DFT results

* CuRhO2 (space group P63/mmc): DFT (r2SCAN) calculated E$_{gap}$ 1.00 eV; vs lab value: CuRhO2 (R-3m): optical gap 1.9 eV (roughly, at an unstated temperature, by diffuse reflectance, on a powder)
* Cd$_{3}$O$_{2}$S (space group Cmc2$_{1}$): an optimally tuned hybrid with spin-orbit coupling calculated E$_{gap}$ 1.96 eV
* Ca2YbGa2H2 (space group I4/mmm): DFT-PBEsol bulk resistivity at room temperature 38.6 μΩ·cm
* lead niobate (PbNb$_{2}$O$_{6}$) (space group P-31m): hybrid DFT (HSE06) calculated minimum direct energy gap 3.56 eV